{"formula": "CsNa2Pb2Cl7", "sg": "I4/mmm", "xc": "r²SCAN", "formation energy [eV per atom]": -1.76}
{"formula": "RbTlPb2Se6", "sg": "P1, no. 1", "xc": "r²SCAN", "formation energy [eV per atom]": -0.42}
{"formula": "CoCl2·2H2O", "sg": "C2/m", "xc": "r²SCAN", "volume [Å³ per atom]": 12.2, "measured": "volume = 12.24 Å³/atom (298 K, diffraction)"}
{"formula": "La3HgN", "sg": "Pm-3m, no. 221", "xc": "GGA-PBE", "volume [Å³ per atom]": 26.7}
{"formula": "NOCl2", "sg": "P-1, no. 2", "xc": "r2SCAN+D3", "density [g/cm³]": 1.89}
{"formula": "CrCmO3", "sg": "R-3c, no. 167", "xc": "r2SCAN+U", "density [g/cm³]": 10.13, "energy above competing phases [meV/atom]": 19}
{"formula": "Sc3CNF2", "sg": "P21/m, no. 11", "case": "compare: mixture", "xc": "GGA-PBEsol", "volume in PBEsol [Å³ per atom]": 13.34, "formation energy in PBEsol [eV per atom]": -2.350}
{"formula": "K2AgMnCl6", "sg": "I4/m, no. 87", "xc": "r2SCAN+U", "formation energy [eV per atom]": -1.58}
{"formula": "SrInC6Se2", "sg": "P3, no. 143", "xc": "r2SCAN+rVV10", "magnetic moment [μB per atom]": 0.00}
{"formula": "IrVCl6", "sg": "R-3, no. 148", "xc": "r2SCAN+U", "calculated band gap [eV]": 0.67}
{"formula": "Sr2CrRuO6", "sg": "P-3m1, no. 164", "xc": "r²SCAN", "magnetic moment [μB per atom]": 0.00}
{"formula": "Ta5Si2B", "sg": "Fmmm, no. 69", "xc": "GGA-PBE", "magnetic moment [μB per atom]": 0.00}
{"formula": "NbVC2", "sg": "R-3m, no. 166", "case": "NSP calculation", "xc": "r²SCAN", "volume [Å³ per atom]": 10.1}
{"formula": "Cs2Se3", "sg": "Cmc21, no. 36", "xc": "r2SCAN+rVV10", "volume [Å³ per atom]": 37.0, "measured": "volume = 37.86 Å³/atom (diffraction)"}
{"formula": "Sr2MgAs2", "sg": "Cmc21", "xc": "r2SCAN+rVV10", "magnetic moment [μB per atom]": 0.00}
{"formula": "MnBi", "sg": "P4/nmm, no. 129", "xc": "r2SCAN+rVV10", "density [g/cm³]": 7.71, "energy above competing phases [meV/atom]": 280, "cohesive energy [eV/atom]": 2.77, "states at Fermi level [per eV per atom]": 0.32, "measured": "MnBi (NiAs type, P63/mmc): density = 9040 kg/m³"}
{"formula": "Sr2PO3F3", "sg": "Cc", "xc": "HSE", "calculated band gap [eV]": 7.20}
{"formula": "Fe4B6O13", "sg": "I-42m, no. 121", "xc": "r2SCAN+U", "largest atomic moment [μB]": 3.34, "magnetisation [T]": 0.00, "lead of parallel spins over the best other order [meV per magnetic atom]": -30}
{"formula": "CrNiAs", "sg": "P-62m, no. 189", "case": "NSP calculation", "xc": "r²SCAN", "calculated band gap [eV]": 0.00}
{"formula": "La3HfGe2As3", "sg": "P63/mcm, no. 193", "xc": "r²SCAN", "bulk modulus [GPa]": 70}
{"formula": "CaCdSn", "sg": "P-62m", "xc": "r2SCAN+rVV10", "density [g/cm³]": 5.77, "energy above competing phases [meV/atom]": 14, "cohesive energy [eV/atom]": 2.94, "states at Fermi level [per eV per atom]": 0.102}
{"formula": "Cs8LaFe", "sg": "P-3m1, no. 164", "xc": "r²SCAN", "formation energy [eV per atom]": 0.16}
{"formula": "Zr3Fe3BeGe2", "sg": "P-62m, no. 189", "xc": "GGA-PBE", "formation energy [eV per atom]": -0.50}
{"formula": "KAgS", "sg": "Cmcm, no. 63", "xc": "GGA-PBE", "volume [Å³ per atom]": 28.3}